crystal	symmetry	case	method	result	experimental value
C10H9BrClNO2	P21	at 4 GPa	HSE06+D3	a-axis length 5.602 Å; lattice constant b 7.189 Å; lattice parameter c 10.94 Å; calculated density 2.200 g/cm³; average nearest-neighbor distance 1.189 Å; shortest C–neighbor distance in the first coordination shell 1.078 Å	C10H9BrClNO2 (P21): a = 5.928, b = 7.668, c = 11.353 Å (single crystal, 110 K, single-crystal X-ray diffraction, on the paper's own axes)
Al₄CuMo₁₀Rh	#121	-	DFT (r2SCAN)	a-axis length 6.907 Å; lattice parameter c 10.05 Å; calculated density 8.545 g/cm³; average nearest-neighbor distance 2.512 Å	-
Ga₄SSe₃	#186	at a pressure of 1.5 GPa	HSE06+D3	a-axis length 3.686 Å; lattice parameter c 31.26 Å; calculated density 4.947 g/cm³; average nearest-neighbor distance 2.412 Å; shortest Ga–neighbor distance in the first coordination shell 2.354 Å; distance from Ga to its farthest first-shell neighbor 2.437 Å	-
Ca₂Ge₃O₈	#12	-	hybrid DFT (HSE06)	a-axis length 11.16 Å; lattice constant b 5.882 Å; lattice parameter c 4.920 Å; calculated density 4.667 g/cm³; average nearest-neighbor distance 1.935 Å; lattice angle β of the conventional cell 110.2 deg	-
AuF₆Zr	#225	-	DFT (r2SCAN)	a-axis length 8.520 Å; calculated density 4.319 g/cm³; average nearest-neighbor distance 2.042 Å	-
Cr₁₀ReW	#2	under biaxial strain of +2% in the (001) plane	DFT (r2SCAN)	a-axis length 4.881 Å; lattice constant b 5.903 Å; lattice parameter c 6.246 Å; calculated density 9.952 g/cm³; average nearest-neighbor distance 2.476 Å; shortest Re–neighbor distance in the first coordination shell 2.536 Å	-
Mo2SnSe6	Cm	-2.4% biaxial strain in the (001) plane	r2SCAN+D3(BJ)	a-axis length 12.64 Å; lattice constant b 3.339 Å; lattice parameter c 10.34 Å; calculated density 6.704 g/cm³; average nearest-neighbor distance 2.556 Å; shortest Mo–neighbor distance in the first coordination shell 2.497 Å	-
Al₈AsN₂P₄Sb	#42	-	DFT (r2SCAN)	a-axis length 7.528 Å; lattice constant b 7.558 Å; lattice parameter c 20.76 Å; calculated density 3.174 g/cm³; average nearest-neighbor distance 2.248 Å; shortest As–neighbor distance in the first coordination shell 2.404 Å	-
C₁₆H₁₀ZnN₄S₄	#5	under biaxial strain of +1% in the (010) plane	r2SCAN+D3(BJ)	a-axis length 22.77 Å; lattice constant b 4.913 Å; lattice parameter c 8.010 Å; calculated density 1.778 g/cm³; average nearest-neighbor distance 1.254 Å; shortest H–neighbor distance in the first coordination shell 1.082 Å	-
AgSbSe	#62	-	hybrid DFT (HSE06)	a-axis length 12.94 Å; lattice constant b 4.326 Å; lattice parameter c 6.375 Å; calculated density 5.744 g/cm³; average nearest-neighbor distance 2.586 Å; shortest Sb–neighbor distance in the first coordination shell 2.551 Å	-
Ba₂IrPtSe₆	#225	-	DFT (r2SCAN)	a-axis length 10.10 Å; calculated density 7.328 g/cm³; average nearest-neighbor distance 2.727 Å; shortest Pt–neighbor distance in the first coordination shell 2.534 Å; distance from Pt to its farthest first-shell neighbor 2.534 Å	-
MoN₆W₅	#156	under biaxial strain of +2% in the (0001) plane	DFT (r2SCAN)	a-axis length 2.964 Å; lattice parameter c 18.90 Å; calculated density 12.69 g/cm³; average nearest-neighbor distance 1.979 Å; shortest N–neighbor distance in the first coordination shell 1.961 Å; distance from N to its farthest first-shell neighbor 2.082 Å	-
PtRu₉	#187	at a pressure of 5 GPa	DFT (r2SCAN)	a-axis length 2.701 Å; lattice parameter c 21.42 Å; calculated density 13.55 g/cm³; average nearest-neighbor distance 2.620 Å; shortest Pt–neighbor distance in the first coordination shell 2.701 Å; distance from Pt to its farthest first-shell neighbor 2.760 Å	-
Al₂WZn	#119	-	DFT-PBEsol	a-axis length 3.695 Å; lattice parameter c 8.450 Å; calculated density 8.726 g/cm³; average nearest-neighbor distance 2.613 Å	-
Cd₂Mg₂S₃Se	#35	-	DFT-PBEsol	a-axis length 8.232 Å; lattice constant b 8.250 Å; lattice parameter c 5.760 Å; calculated density 3.808 g/cm³; average nearest-neighbor distance 2.485 Å	-
TiRh4ZnCdAl	P4mm	-	DFT (r2SCAN)	a-axis length 4.304 Å; lattice parameter c 12.37 Å; calculated density 9.626 g/cm³; average nearest-neighbor distance 2.631 Å; shortest Ti–neighbor distance in the first coordination shell 2.623 Å; distance from Ti to its farthest first-shell neighbor 3.203 Å	-
Hg₅S₂Te₄Zn	#156	-1% [1-100] uniaxial strain	DFT (r2SCAN)	a-axis length 4.420 Å; lattice parameter c 21.83 Å; calculated density 7.330 g/cm³; average nearest-neighbor distance 2.643 Å; shortest Hg–neighbor distance in the first coordination shell 2.540 Å; distance from Hg to its farthest first-shell neighbor 2.831 Å	-
PSb₃Ti	#6	-	DFT (r2SCAN)	a-axis length 6.156 Å; lattice constant b 3.268 Å; lattice parameter c 6.511 Å; calculated density 6.124 g/cm³; average nearest-neighbor distance 2.655 Å; lattice angle β of the conventional cell 113.2 deg	-
Fe5Si	P-62m	+0.5% biaxial strain in the (0001) plane	DFT-PBEsol	a-axis length 4.244 Å; lattice parameter c 3.953 Å; calculated density 8.275 g/cm³; average nearest-neighbor distance 2.428 Å; shortest Si–neighbor distance in the first coordination shell 2.426 Å; distance from Si to its farthest first-shell neighbor 2.451 Å	-
CoRhScSi₂	#119	-	DFT (r2SCAN)	a-axis length 3.861 Å; lattice parameter c 9.707 Å; calculated density 6.034 g/cm³; average nearest-neighbor distance 2.435 Å	-
alpha-Fe	-	-	DFT-PBEsol	a-axis length 2.785 Å; calculated density 8.590 g/cm³; average nearest-neighbor distance 2.412 Å	a = 2.866 Å (α (bcc), 298 K), density = 7.86 g/cm³ (bc cubic, 293 K)
Cu₈GeSn	#89	+1% [110] uniaxial strain	DFT (r2SCAN)	a-axis length 4.903 Å; lattice parameter c 5.869 Å; calculated density 8.238 g/cm³; average nearest-neighbor distance 2.429 Å; shortest Cu–neighbor distance in the first coordination shell 2.386 Å; distance from Cu to its farthest first-shell neighbor 2.760 Å	-
Ni₂ReRh₅	#139	at a pressure of 16 GPa	DFT-PBEsol	a-axis length 3.728 Å; lattice parameter c 14.14 Å; calculated density 13.83 g/cm³; average nearest-neighbor distance 2.533 Å; shortest Re–neighbor distance in the first coordination shell 2.609 Å; distance from Re to its farthest first-shell neighbor 2.636 Å	-
C₄H₄Cl₂HgN₂O	#14	-	HSE06+D3	a-axis length 10.39 Å; lattice constant b 4.321 Å; lattice parameter c 17.18 Å; calculated density 3.167 g/cm³; average nearest-neighbor distance 1.384 Å; lattice angle β of the conventional cell 90.41 deg	-
P₂Zn	#33	at a pressure of 5 GPa	hybrid DFT (HSE06)	a-axis length 9.123 Å; lattice constant b 5.029 Å; lattice parameter c 4.912 Å; calculated density 3.753 g/cm³; average nearest-neighbor distance 2.199 Å; shortest P–neighbor distance in the first coordination shell 2.142 Å	P2Zn (β, monoclinic, P21/c) at ambient pressure: density = 3.55 g/cm³
GeSi₅	#13	-	DFT (r2SCAN)	a-axis length 5.477 Å; lattice constant b 5.477 Å; lattice parameter c 8.659 Å; calculated density 2.871 g/cm³; average nearest-neighbor distance 2.364 Å; lattice angle β of the conventional cell 108.4 deg	-
CdHg4SeTe4	Imm2	-2% biaxial strain in the (001) plane	DFT (r2SCAN)	a-axis length 4.501 Å; lattice constant b 22.48 Å; lattice parameter c 6.655 Å; calculated density 7.416 g/cm³; average nearest-neighbor distance 2.760 Å; shortest Cd–neighbor distance in the first coordination shell 2.680 Å	-
BaSnBi2	Cmcm	-	DFT (r2SCAN)	a-axis length 4.895 Å; lattice constant b 12.58 Å; lattice parameter c 9.168 Å; calculated density 7.930 g/cm³; average nearest-neighbor distance 3.304 Å	-
WTa2S4Se2	P-6m2	-4.5% biaxial strain in the (0001) plane	r2SCAN+D3(BJ)	a-axis length 3.165 Å; lattice parameter c 19.38 Å; calculated density 8.216 g/cm³; average nearest-neighbor distance 2.456 Å; shortest Ta–neighbor distance in the first coordination shell 2.429 Å; distance from Ta to its farthest first-shell neighbor 2.433 Å	-
AgAuBa₂In	#44	-1.2% [010] uniaxial strain	DFT (r2SCAN)	a-axis length 4.856 Å; lattice constant b 9.806 Å; lattice parameter c 6.509 Å; calculated density 7.439 g/cm³; average nearest-neighbor distance 3.132 Å; shortest Ag–neighbor distance in the first coordination shell 2.921 Å	-
Cl₃FK₂V	#71	ferromagnetic configuration	DFT (r2SCAN)	a-axis length 4.153 Å; lattice constant b 4.955 Å; lattice parameter c 15.93 Å; calculated density 2.579 g/cm³; average nearest-neighbor distance 2.555 Å	-
As₄Se₇Sn	#164	-1.2% [11-20] uniaxial strain	r2SCAN+rVV10	a-axis length 3.836 Å; lattice parameter c 22.27 Å; calculated density 5.726 g/cm³; average nearest-neighbor distance 2.691 Å; shortest As–neighbor distance in the first coordination shell 2.609 Å; distance from As to its farthest first-shell neighbor 2.831 Å	-